DFT results

Calculations on Ga3In2P4Sb in Cm, monoclinic with DFT-PBEsol yield a calculated band gap of 0.6 eV. Calculations on ZrTaNb2N4 in Pmm2, orthorhombic with LAK yield a density of states within about 0.2 eV of the Fermi energy of 0.347 states/eV per atom. With DFT-PBEsol, we obtain for NaScBi2O6 in R3, rhombohedral ((0001) biaxial strain, ε_∥ = +3%, ε_⊥ = 0) a calculated band gap of 0.6 eV. With DFT (LDA), we obtain for RuIr2 in Cmcm, orthorhombic a density of states within about 0.4 eV of the Fermi energy of 1.037 states/eV per atom. Calculations on beta-cristobalite SiO2 in I-42d, tetragonal (+3% isotropic strain within the (110) plane) with DFT-r2SCAN yield a total energy per atom referenced to zero strain of 7.448 meV per atom and an average in-plane stress (tensile positive) of 2.588 GPa. Calculations on Mg2Cd2S3Se in P3m1, trigonal with HISS yield a calculated band gap of 2.8 eV. Calculations on TaTiN2 in P31m, trigonal with DFT-PBEsol yield a density of states within about 0.4 eV of the Fermi energy of 0.413 states/eV per atom, a G_H of 149.1 GPa, an E_VRH of 380.3 GPa, a c11 of 475.6 GPa, a c12 of 217.2 GPa and a c13 of 137.7 GPa. With DFT-HSE06, we obtain for SrAuAs in P-6m2 a lowest zone-centre optic mode frequency (negative when imaginary) of 65.87 cm⁻¹. Calculations on Ba2MnZn2P2O2 in I4/mmm, tetragonal with DFT-r2SCAN yield a cell volume per atom of 18 Å³ per atom. Calculations on MgIn2Te4 in I-42m with DFT-HSE06 yield a calculated minimum direct band gap of 1.510 eV. Calculations on In5GaAs3Sb3 in P3m1, trigonal with PET-MAD-S 1.6 (machine-learned potential) yield a formation energy per atom of -0.3 eV per atom. Calculations on CrAl2ScN in P4/mmm, tetragonal with DFT-HSE06 (remark: doubtful: it relaxed to a cell whose proportions differ from the given one's by over 8%) yield a net spin moment of 0.5 μB per atom. With DFT-PBEsol, we obtain for MgCd2Zn2Se5 in Imm2 (remark: without LO-TO splitting) a top zone-centre optical mode of 316 cm⁻¹. Calculations on tetragonal KN3 in I4/mcm, tetragonal with DFT-r2SCAN yield a cell volume per atom of 16 Å³ per atom. Measurements on it find a volume of 16.62 Å³/atom (diffraction). Calculations on Li2TiF6 in P-31m, trigonal (under +1.12% shear between [0001] and [1-100]) with DFT-r2SCAN (remark: without LO-TO splitting) yield a top zone-centre optical mode of 605 cm⁻¹. Calculations on MgTa2Zr in P4mm (on the lattice of MgHf2Zr) with DFT-HSE06 yield a calculated band gap of 0.0 eV. Calculations on Ta7Pt in I4/mmm, tetragonal (-1.5% [100] uniaxial strain) with EAM (force field) yield a total energy per atom referenced to zero strain of 2.248 meV per atom and an axial stress under uniaxial loading (tensile positive) of -2.650 GPa. Calculations on ZrGe2O6 in P-31m, trigonal with PET-MAD-S 1.6 (machine-learned potential) (remark: without LO-TO splitting) yield a top zone-centre optical mode of 757 cm⁻¹. Calculations on YClBr2 in C2/m, monoclinic (+1.5% isotropic strain within the (001) plane) with r2SCAN+D3(BJ) yield a calculated minimum direct band gap of 4.429 eV. Calculations on SrAl2S4 in I422, tetragonal (+0.8% isotropic strain within the (110) plane) with PBEsol+D3(BJ) yield a cell volume per atom of 22 Å³ per atom. Calculations on Cu2Ge4Sb5As in Cm, monoclinic with DFT-r2SCAN yield a lowest zone-centre optic mode frequency (negative when imaginary) of 45.53 cm⁻¹. With DFT-PBEsol, we obtain for Y2Mn2CoCuGe4 in C222 a bulk modulus of 103 GPa. Calculations on Tl2PdO2 in Cmc21 with DFT-r2SCAN yield a cell volume per atom of 20 Å³ per atom. With r2SCAN+SOC, we obtain for BaPtAl3 in I4mm a formation energy per atom of -0.6 eV per atom. With DFT-r2SCAN, we obtain for YbPdAg4 in F-43m (on the lattice of YbPdCu4) a lowest zone-centre optic mode frequency (negative when imaginary) of -46.71 cm⁻¹. With DFT (LDA), we obtain for MoO2Cl2 in Pmc2_1, orthorhombic a formation energy per atom of -1.8 eV per atom. As measured, MoO2Cl2 (phase not stated) has a formation enthalpy of -171.4 kcal/mol (298 K). With DFT-r2SCAN, we obtain for Rh2NiAl in P4/mmm, tetragonal a calculated band gap of 0.0 eV. Calculations on LiZrIrGe in F-43m with DFT-PBEsol (remark: without LO-TO splitting) yield a top zone-centre optical mode of 405 cm⁻¹. Calculations on ZrRuNiAl in F-43m, cubic with DFT-PBEsol yield a cell volume per atom of 15 Å³ per atom. Calculations on MgCdPb2P4 in I-4, tetragonal with TPSS (remark: doubtful: it includes the strain energy of another functional's geometry) yield a formation energy per atom of 0.0 eV per atom. With DFT (LDA), we obtain for rutile NbO2 (constrained to the MoO2 lattice) a density of states within about 0.2 eV of the Fermi energy of 0.791 states/eV per atom. Calculations on CuAu-ordered InGaP2 in P-4m2 (+1% uniaxial strain along [001], other dimensions held) with DFT-HSE06 yield a calculated minimum direct band gap of 1.726 eV. When unstrained Ga0.5In0.5P (alloy, F-43m) is measured, the band gap is 1.98 eV.